Simulation summary

When Sr₂AlNbO₆ (Fm-3m, no. 225) (+1% biaxial strain in the (110) plane, other dimensions held) is calculated with MACE-MPA-0 (machine-learned potential), the strain energy Es is 2.904 meV atom⁻¹ and the average in-plane stress (tensile positive) is 3.719 GPa.
When Sn4S2SeTe (Cm) is calculated with DFT-LDA, the V/N is 25.6 Å^3/atom.
We ran PET-MAD-S 1.6 (machine-learned potential) on Al₃Y (Pm-3m, no. 221) (on the lattice of Mg3Y) (remark: without LO-TO splitting) and found that its ω_max(Γ) is 178 cm-1.
When half-Heusler TiPtGe (-0.75% uniaxial strain along [110]) is calculated with r²SCAN (remark: without LO-TO splitting), the ω_max(Γ) is 252 cm-1.
When HfNb₂N (P4/nmm, no. 129) (+3% biaxial strain in the (001) plane) is calculated with HSE, the V/N is 15.5 Å^3/atom.
We ran r²SCAN on ScAlN2 (I41/amd) (+1.5% biaxial strain in the (001) plane) and found that its V/N is 10.2 Å^3/atom.
When CdSc₄C₂S (P-6m2, no. 187) is calculated with r²SCAN, the near-Fermi-level density of states (DOS, window half-width ≈ 0.2 eV) is 0.517 states/eV per atom.
We ran HSE on AlO (Immm) (on the lattice of GaO) and found that its theoretical VBM–CBM gap is 3.41 eV.
When Na4ZnAs2 (R-3m) (-1.6% biaxial strain in the (0001) plane) is calculated with DFT-LDA, the theoretical lowest direct band-gap energy E_dir is 0.561 eV.
When VMnGa₂ (F-43m, no. 216) (on the lattice of VMnAl2) is calculated with rSCAN (remark: doubtful), the maximum local spin moment is 2.733 μ_B.
When zinc-blende CdSe (F-43m) (+3% biaxial strain in the (111) plane, other dimensions held) is calculated with DFT-LDA, the strain energy Es is 18.16 meV atom⁻¹ and the average in-plane stress (tensile positive) is 3.526 GPa.
When SrTiPt (P4/nmm, no. 129) (on the lattice of SrHfPt) is calculated with HSE12s, the near-Fermi-level density of states (DOS, window half-width ≈ 0.2 eV) is 0.903 states/eV per atom.
Experiment gives LuAuGe (P63mc) a volume of 19.68 Å³/atom (diffraction). We ran r²SCAN on LuAuGe (P6₃mc, no. 186) and found that its V/N is 19.9 Å^3/atom.
When In₂AlP₃ (Cm, no. 8) is calculated with HSE, the formation energy from the elements is -0.06 eV per atom.
We ran r²SCAN on GeSi (I4/mmm) and found that its V/N is 17.6 Å^3/atom.
We ran DFT-LDA on LiCa₂PO (P4/mmm, no. 123) and found that its directional harmonic mean hole mass ⟨1/mh*⟩⁻¹ is 0.170 m_e.